DFT results

1. Ta$_4$SrO$_{10}$ [P1]: DFT-r2SCAN volume per atom 12.6 Å³/atom
2. BiSrSe$_2$F [P2$_1$/m], temperature: 900, bands: hse06, carriers: electrons, doping: 19: strained cells' levels (r2SCAN, without spin-orbit coupling) deformation potential constant E$_1$ for electrons 4.4 eV
3. ZnCu$_2$SiSeS$_3$ [P1]: r2SCAN+rVV10 mean refractive index change per unit pressure 1.25 10⁻³ per GPa, largest stress-optical coefficient 29.13 per TPa, max. AOFM for longitudinal acoustic waves 6.16 10⁻¹⁵ s³/kg, Brillouin figure (n⁷p²/ρv)_max 270 10⁻⁹ m² s/kg
4. Cs2TiO3 [Cmcm]: DFT-HSE06 calculated energy gap 5.02 eV
5. Pb$_3$Zr$_5$O [P6$_3$/mcm]: DFT-r2SCAN volume per atom 20.5 Å³/atom
6. Os$_2$Th$_4$Br$_3$ [P$\bar{3}$m1]: Eliashberg theory (on r2SCAN's linear response, with PBEsol's spin-orbit correction) r2SCAN electronic specific heat coefficient γ, including any spin-orbit correction 21.44 mJ/(mol K²), superconducting transition temperature from anisotropic Eliashberg theory in r2SCAN, including any correction for spin-orbit coupling 1.9 K, electron-phonon coupling strength 0.67, superconducting T$_c$ within the isotropic approximation to Eliashberg theory 1.6 K, London magnetic penetration depth of the defect-free crystal (r2SCAN plus any SOC correction) 114 nm, ξ$_{clean}$ (r²SCAN, incl. spin-orbit coupling correction, if any) 154 nm
7. Ti3Ga2N [P4132]: DFT-r2SCAN r2SCAN electron-phonon resistivity at 300 K in the lowest-resistivity direction, including any SOC correction 71.57 uOhm cm
8. orthorhombic CaZrO3 [Pnma]: r2SCANh volume per atom 12.8 Å³/atom [experiment: volume = 12.87 Å³/atom (diffraction)]
9. pyrite-type SnN$_2$, (100)-oriented surface: DFT-r2SCAN surface energy γ 1.65 J m⁻²
10. AlIn$_3$P$_4$ [I$\bar{4}$2m], carriers: holes: a thermal average over PBEsol's bands (fitted to HSE06's, with spin-orbit coupling) valence-band conductivity effective mass based on HSE06 bands 0.638 m₀
11. IrCs$_4$O$_4$ [C2/m]: Boltzmann equation in r2SCAN (remark: without scattering by spins) lattice thermal conductivity anisotropy κ$_{max}$/κ$_{min}$ at 300 K (r2SCAN) 1.88, κ$_{lat}$ along the lowest-conductivity axis (T = 300 K, r²SCAN) 0.63 W/mK, orientation-averaged phonon thermal conductivity at 300 K from r²SCAN Boltzmann transport calculations 0.96 W/mK
12. Mo$_2$C [P$\bar{3}$1m]: linear response in r2SCAN electron-phonon coupling strength 1.03 [experiment: Mo2C (Pbcn): electron–phonon coupling constant = 0.51 (polycrystal, by McMillan's formula, inverted McMillan formula)]